DFT results

We ran DFT-PBE on NiCuAl (F-43m) (fixed PtCuAl cell) and found that its net magnetization is 0.00 μ_B/atom.

When ordered Ta0.5Nb0.5Ir (P4/mmm) ((001) biaxial strain, ε = +0.8%) is calculated with DFT-PBEsol, the cell volume per atom is 15.7 A^3/atom.

We ran DFT-PBEsol on Li3Pd (I4/mmm) (remark: doubtful) and found that its cell length c is 6.979 Å.

When La2LuAl3O9 (Cmmm) (at 6 GPa) is calculated with DFT-r2SCAN, the distance from Al to its farthest first-shell neighbor is 1.877 Å and the volume strain εV is -2.582 %.

We ran GW (G0W0@PBE) on AlAs (uniaxial strain ∥ [001]: -2.4%) and found that its calculated Eg (direct) is 2.678 eV. Experimentally, unstrained AlAs (zincblende, F-43m) has a smallest direct gap of 3.03 eV (300 K, excitonic gap, high impurity content, photoluminescence).

We ran DFT-PBEsol on Ge2Sc2SeTe4 (Cm) (remark: without LO-TO splitting) and found that its highest-frequency Γ mode without LO–TO splitting is 229 cm^-1.

When a sheet of TiSe2 (+1% biaxial strain in its plane) is calculated with DFT-PBE, the E_vac − EF is 5.36 eV.

We ran MACE-MPA-0 (machine-learned potential) on Hf2NbTi3C6 (C2/m) (-3.6% biaxial strain in the (001) plane, other dimensions held) and found that its E(ε) − E(0) is 68.46 meV atom⁻¹ and its mean in-plane normal stress in the tension-positive convention is -29.91 GPa.

When HfPtS2Se2 (Pm) (+4.5% shear strain between [010] and [100]) is calculated with PET-OMAD-S+D3(BJ) (machine-learned potential), the E(ε) − E(0) is 3.117 meV atom⁻¹ and the shear component of the stress tensor is 1.081 GPa.

When NaLi3C2O6 (C2/m) (under 12 GPa) is calculated with HSE06@PBE, the calculated Eg (direct) is 6.597 eV.

When InGaAl2P4 (R3m) (+1.5% biaxial strain in the (10-10) plane, other dimensions held) is calculated with DFT-r2SCAN, the calculated Eg (direct) is 1.540 eV.

When In2GaN2Sb (P3m1) is calculated with PET-OMAD-S (machine-learned potential) (remark: without LO-TO splitting), the highest-frequency Γ mode without LO–TO splitting is 662 cm^-1.

When Al2CO (P-6m2) (under 3 GPa) is calculated with DFT-r2SCAN (remark: without LO-TO splitting), the highest-frequency Γ mode without LO–TO splitting is 796 cm^-1.

When AlN (Fm-3m) is calculated with DFT-HSE06, the calculated E_gap is 5.90 eV. In experiments on AlN (phase not stated), the band gap is 6.2 eV (extrapolated to 0 K, Varshni fit).

We ran DFT-PBE on Sc2InGaO6 (R3) ((10-10) biaxial strain, ε = -0.75%) and found that its E(ε) − E(0) is 1.175 meV atom⁻¹ and its mean in-plane normal stress in the tension-positive convention is -1.978 GPa.

We ran SevenNet-l3i5 (machine-learned potential) on Sc3InGaN5 (R3m) and found that its E_form is -1.10 eV atom⁻¹.

We ran DFT-PBEsol on wurtzite SiGe (P63mc) (+1.6% biaxial strain in the (10-10) plane) and found that its cell volume per atom is 22.0 A^3/atom.

We ran DFT-PBE on HfZrO4 (Pban) (-1% biaxial strain in the (100) plane) and found that its cell volume per atom is 11.3 A^3/atom.

We ran DFT-PBEsol on Co2NiCu2Al5 (P4mm) ((001) biaxial strain, ε = -1.5%) and found that its calculated E_gap is 0.00 eV.

When a sheet of Pb2SSe is calculated with DFT-PBEsol (remark: doubtful), the valence band maximum below the vacuum level is 4.40 eV.

When Na3As (P63/mmc) is calculated with rVV10 (remark: doubtful: the gap is so narrow that the bands may be crossed or inverted), the calculated Eg (direct) is 0.038 eV.

When InB2N2Sb (Cm) is calculated with DFT-PBEsol, the E_form is 0.11 eV atom⁻¹.

When CoPdSi2 (Pmc21) (fixed PtPdSi2 cell) is calculated with DFT-PBEsol, the calculated E_gap is 0.00 eV.

When K4InTaCl12 (R-3m) is calculated with DFT-PBEsol, the calculated Eg (direct) is 1.724 eV.

We ran DFT-PBEsol on Lu2Zn17 (R-3m) ((0001) biaxial strain, ε = +1.6%) and found that its N(E) within ~0.4 eV of EF is 0.233 states/eV per atom, its E(ε) − E(0) is 4.889 meV atom⁻¹ and its mean in-plane normal stress in the tension-positive convention is 3.161 GPa.

When rhombohedral LaAlO3 (R-3c) (+2% biaxial strain in the (11-20) plane) is calculated with DFT (LDA), the lowest zone-center optical phonon frequency (negative if imaginary) is -52.25 cm^-1, the ⟨ε∞⟩ is 4.731 and the directionally averaged long-wavelength refractive index is 2.175. Experiment gives unstrained LaAlO3 (R-3c) a refractive index of 2 (at 1240 nm, spectroscopic ellipsometry). Experiment gives unstrained LaAlO3 (perovskite, R-3c) an electronic permittivity of 4.51 (single crystal, FTIR reflectivity with factorized TO-LO fit).

We ran GLLB-SC on GeSi5 (P3m1) and found that its calculated Eg (direct) is 1.730 eV.

We ran DFT-PBEsol on Zn3HgSTe3 (Pmm2) and found that its calculated E_gap is 0.50 eV.

When TaSiAs (P4/nmm) is calculated with DFT-PBE, the N(E) within ~0.2 eV of EF is 0.251 states/eV per atom.

We ran rev-vdW-DF2 on Sn3CdO4 (Cm) and found that its cell volume per atom is 16.5 A^3/atom.

We ran PET-OMat-S (machine-learned potential) on MnFePtNi5 (Imma) and found that its bulk modulus B is 179 GPa.

We ran DFT-PBEsol on ordered RbCl0.6Br0.4 (Immm) and found that its density ρ is 3.108 g/cc, its mean nearest-neighbour distance is 3.291 Å, its length of lattice vector a is 4.701 Å, its lattice parameter b is 6.680 Å, its cell length c is 23.60 Å and its Rb-site bond length averaged over the 6 nearest neighbours is 3.335 Å.